Calculated properties

PBEsol gives LiNbO₃ (#15) a unit cell dimension a of 5.581 angstrom, a b-axis lattice constant of 8.728 angstrom, a c-axis length of 9.814 angstrom, a ρ of 4.116 g cm⁻³, an average nearest-neighbor distance of 1.942 angstrom and a lattice angle β of the conventional cell of 93.40 °. Measurements on LiNbO3 (trigonal, R3c) find a density of 4.64 g/cm³ (X-ray density).

PBE gives Y substituting for Mg in MgGa2P2 (P63/mmc) (12.5% Y) a unit cell dimension a of 3.778 angstrom, a c-axis length of 16.13 angstrom, a doped-site bond distance d_avg, averaged over the 6 nearest neighbours of 2.816 angstrom and a relative change in mean atomic volume of 1.277 %.

LDA gives Ge on the As site in As₂B₃Sb (#44) (1 in 10) a unit cell dimension a of 3.457 angstrom, a b-axis lattice constant of 10.39 angstrom, a c-axis length of 4.914 angstrom, a doped-site bond distance d_avg, averaged over the 4 nearest neighbours of 2.079 angstrom and a relative change in mean atomic volume of -0.041 %.

PBEsol gives zincblende Si₀.₅Ge₀.₅ (#216) a unit cell dimension a of 5.540 angstrom, a ρ of 3.934 g cm⁻³, an average nearest-neighbor distance of 2.399 angstrom and a mean interatomic distance between germanium and its 4 nearest neighbouring atoms of 2.399 angstrom.

PBEsol predicts that O on the N site (next to 3 Ge and 1 Zr) in Ge₃N₈Zr₃ (#166) (1 in 16) has a unit cell dimension a of 6.094 angstrom, a c-axis length of 15.50 angstrom, a doped-site bond distance d_avg, averaged over the 4 nearest neighbours of 2.149 angstrom and a relative change in mean atomic volume of 0.536 %.

PBE gives vanadium on the Hf site in HfN₂W (#187) (1 in 9) a unit cell dimension a of 2.938 angstrom, a c-axis length of 5.848 angstrom, a doped-site bond distance d_avg, averaged over the 6 nearest neighbours of 2.293 angstrom and a relative change in mean atomic volume of -1.523 %.

PBEsol predicts that O₉Pb₃Sn₂Zr (#8) has a unit cell dimension a of 10.18 angstrom, a b-axis lattice constant of 5.806 angstrom, a c-axis length of 7.122 angstrom, a ρ of 8.635 g cm⁻³, an average nearest-neighbor distance of 2.109 angstrom and a lattice angle β of the conventional cell of 90.49 °.

PBEsol gives a sheet of ordered Hf₀.₅Zr₀.₅SeTe a unit cell dimension a of 3.801 angstrom, a b-axis lattice constant of 6.570 angstrom, an average nearest-neighbor distance of 2.726 angstrom, a height difference Δz between the highest and lowest atoms of 3.700 angstrom and a mean interatomic distance between selenium and its 3 nearest neighbouring atoms of 2.669 angstrom.

r2SCAN predicts that P on the C site (site 2 of 3) in C₆Si₅Sn (#157) (1 in 18) has a unit cell dimension a of 5.523 angstrom, a c-axis length of 5.230 angstrom, a doped-site bond distance d_avg, averaged over the 4 nearest neighbours of 2.201 angstrom and a relative change in mean atomic volume of 3.384 %.

PBEsol gives ordered Hf₀.₄Zr₀.₄Ti₀.₂N (#71) a unit cell dimension a of 3.162 angstrom, a b-axis lattice constant of 4.477 angstrom, a c-axis length of 15.82 angstrom, a ρ of 9.749 g cm⁻³, an average nearest-neighbor distance of 2.219 angstrom and a mean interatomic distance between zirconium and its 6 nearest neighbouring atoms of 2.244 angstrom.

PBEsol gives zincblende GaN (#216) a unit cell dimension a of 4.496 angstrom, a ρ of 6.117 g cm⁻³, an average nearest-neighbor distance of 1.947 angstrom and a mean interatomic distance between gallium and its 4 nearest neighbouring atoms of 1.947 angstrom. As measured, it has a = 4.52 Å (3C, 298 K) and a density of 6.08 g/cm³ (zincblende).

PBE gives C₃Ta₂Ti (#164) a unit cell dimension a of 3.141 angstrom, a c-axis length of 7.662 angstrom, a ρ of 11.31 g cm⁻³, an average nearest-neighbor distance of 2.212 angstrom and a minimum interatomic distance of 2.202 angstrom.

r2SCAN gives Sb on the Sn site in Si₁₁Sn (#115) (1 in 4) a unit cell dimension a of 3.911 angstrom, a c-axis length of 16.58 angstrom, a doped-site bond distance d_avg, averaged over the 4 nearest neighbours of 2.578 angstrom and a relative change in mean atomic volume of -0.193 %.

PBEsol predicts that Ag₃I₂Na₃O₂ (#115) has a unit cell dimension a of 4.635 angstrom and a c-axis length of 8.991 angstrom.

PBEsol gives Ba on the Sr site in O₃SrZr (#62) (1 in 8) a unit cell dimension a of 5.825 angstrom, a b-axis lattice constant of 8.189 angstrom, a c-axis length of 5.788 angstrom, a doped-site bond distance d_avg, averaged over the 8 nearest neighbours of 2.791 angstrom and a relative change in mean atomic volume of 0.998 %.

PBE+D3(BJ) predicts that OSb₂Te₂ (#12) has a unit cell dimension a of 11.74 angstrom, a b-axis lattice constant of 4.201 angstrom and a c-axis length of 11.06 angstrom.

r2SCAN gives ordered Zr₀.₂₅Hf₀.₇₅O₂ (#10) a unit cell dimension a of 4.845 angstrom, a b-axis lattice constant of 3.229 angstrom and a c-axis length of 9.694 angstrom.

PBEsol gives B₄Mo (#71) a unit cell dimension a of 2.939 angstrom, a b-axis lattice constant of 4.950 angstrom, a c-axis length of 5.755 angstrom, a ρ of 5.522 g cm⁻³, an average nearest-neighbor distance of 1.859 angstrom and a minimum interatomic distance of 1.774 angstrom. When B4Mo (P63/mmc) is measured, the density is 6.176 g/cm³.

PBEsol predicts that orthorhombic GeNi has a unit cell dimension a of 5.326 angstrom, a b-axis lattice constant of 3.429 angstrom, a c-axis length of 5.746 angstrom, a ρ of 8.312 g cm⁻³, an average nearest-neighbor distance of 2.324 angstrom and a minimum interatomic distance of 2.324 angstrom. Experimentally, it has a = 5.4, b = 3.45, c = 5.85 Å (powder, X-ray diffraction, on the paper's own axes).

PBE predicts that Li₂O₇P₂Pd (#74) has a unit cell dimension a of 6.501 angstrom, a b-axis lattice constant of 13.17 angstrom and a c-axis length of 7.320 angstrom. Experimentally, Li2O7P2Pd (Imma) has a = 7.495, b = 12.586, c = 5.812 Å (diffraction, on the paper's own axes).

PBE+D3(BJ) gives HfS₃ (#11) a unit cell dimension a of 5.044 angstrom, a b-axis lattice constant of 3.580 angstrom, a c-axis length of 8.874 angstrom, a ρ of 5.737 g cm⁻³, an average nearest-neighbor distance of 2.342 angstrom and a lattice angle β of the conventional cell of 97.12 °. Experiment gives HfS3 (P21/m) a = 5.092, b = 3.595, c = 8.967 Å (diffraction, on the paper's own axes) and a density of 5.7 g/cm³.

PBE gives Ga3AlPAs3 (P1) a unit cell dimension a of 4.018 angstrom, a b-axis lattice constant of 6.959 angstrom and a c-axis length of 6.959 angstrom.

PBEsol predicts that CsBrF4 (Immm) has a unit cell dimension a of 5.598 angstrom, a b-axis lattice constant of 6.934 angstrom and a c-axis length of 12.19 angstrom.

r2SCAN gives Ge₂NiTi (#31) a unit cell dimension a of 3.860 angstrom, a b-axis lattice constant of 5.918 angstrom, a c-axis length of 5.159 angstrom, a ρ of 7.098 g cm⁻³, an average nearest-neighbor distance of 2.439 angstrom and a minimum interatomic distance of 2.396 angstrom.